Computed values

* β-Ag2MoO4, (210)-oriented surface: r2SCAN surface energy 0.48 J/m2
* ClGdI8O23Sn in P1, #1: HSE06 computed band gap 3.80 eV
* YWN3 in R3c: HSE06 computed band gap 2.50 eV
* CuAl2O4 (copper aluminum oxide) in Imma, #74: r2SCAN+U net magnetic moment 0.00 μB/atom
* AgTeO3 in P21/m: DD-RSH-CAM with spin-orbit coupling computed excess of the least direct gap over the band gap by DD-RSH-CAM 0.35 eV
* Ag3H8I3Si8 in P321, #150: r2SCAN density 3.02 g/cm³, cohesive energy 3.13 eV/atom
* Ba8SnO6 (barium tin oxide) in Amm2, #38: r2SCAN bulk modulus 44 GPa
* Li2O in Fm-3m: r2SCAN density 2.08 g/cm³, cohesive energy 3.98 eV/atom; vs measured: density = 2013 kg/m³, or 2.013 g/cm³ (298 K), cohesive energy = 4.033 eV per atom
* FeNi4N (iron nickel nitride) in Cmmm, #65, (010)-oriented surface: r2SCAN (remark: on (010), O next to Ni, H to N) barrier to splitting gaseous H2O in r2SCAN 0.67 eV, barrier to splitting adsorbed H2O in r2SCAN 0.86 eV, transition-state energy for splitting H2O in r2SCAN 0.67 eV, energy of H2O's fragments side by side in r2SCAN 0.49 eV
* CsAgHfTe3 in Cmcm: r2SCAN+rVV10 net magnetic moment 0.00 μB/atom
* GeO6PtSr2 in Fm-3m, #225: r2SCAN formation energy -2.00 eV/atom
* Fe11O17 (iron oxide) in C2/c, #15: r2SCAN+U formation energy -1.64 eV/atom
* Zn3N2 in Ia-3, (100) surface: r2SCAN surface energy 1.19 J/m2
* BiO2 (bismuth oxide) in P21/c, #14: r2SCAN volume 14.8 Å³/atom; vs measured: BiO2 (P21/m): volume = 23.80 Å³/atom (298 K, diffraction)
* Sr(VO)2(AsO4)2 in P212121, neutral As vacancy, As-rich: r2SCAN+U formation energy 4.10 eV
* CaSc4Al6O16 (calcium scandium aluminum oxide) in C2/m, #12: r2SCAN volume 11.6 Å³/atom
* NiAs-type BaO in P63/mmc, #194, compare: structure: RPBE against the same structure relaxed again energy in RPBE above the lower structure in its try's report 34 meV per atom
* AgInS2 (silver indium sulfide) in Pna21, #33: r2SCAN+rVV10 formation energy -0.55 eV/atom
* SnTe (tin telluride) in Pnma, #62: r2SCAN+rVV10 density 6.35 g/cm³, energy above competing phases 13 meV/atom, cohesive energy 3.26 eV/atom; vs measured: SnTe (Fm-3m): density = 6.15 g/cm³ (solid at the melting point), cohesive energy = 568 kJ/mol (heats of formation)
* CuInI2 (copper indium iodide) in I-42d, #122, (112)-oriented surface: r2SCAN+rVV10 surface energy 0.22 J/m2
* intermetallic U2Co3Be in P63/mmc, #194, (10-12)-oriented surface, no spin: PBEsol surface energy 2.71 J/m2
* W6MoReSi16 (tungsten molybdenum rhenium silicide) in Pmma, #51: r2SCAN net magnetic moment 0.00 μB/atom
* AsBr3Rb4 in P21, #4: r2SCAN+rVV10 density 3.54 g/cm³, energy above competing phases 32 meV/atom, cohesive energy 2.95 eV/atom
* BiGe15Sb31TeZn16 in P1, #1: HSEsol formation energy -0.04 eV/atom
* Co3Mo3NiSi4Zr in P1, #1: r2SCAN computed band gap 0.00 eV
* YZr2VO8 (yttrium zirconium vanadium oxide) in I-42m, #121, (112)-oriented surface: r2SCAN surface energy 1.29 J/m2
* La3AlO6 (lanthanum aluminum oxide) in Cmc21, #36, (110)-oriented surface: band alignment in G0W0 (on r2SCAN's bands) ionisation energy by G0W0 at the most stable face 6.12 eV, electron affinity by G0W0 at the most stable face -0.75 eV
* Cu13Be3Ge2 in P-6m2, (21-30) surface: r2SCAN surface energy 1.35 J/m2
* Ti2P3 in P63/mmc, (10-12) surface: r2SCAN surface energy 1.09 J/m2
* quartz-type GeO2: HSEsol net magnetic moment 0.00 μB/atom
* Al12Cs3N10O4 in P-42m, #111, (001)-oriented surface: r2SCAN+rVV10 surface energy 0.02 J/m2
* La2IrI2 in Amm2, no spin: r2SCAN volume 40.6 Å³/atom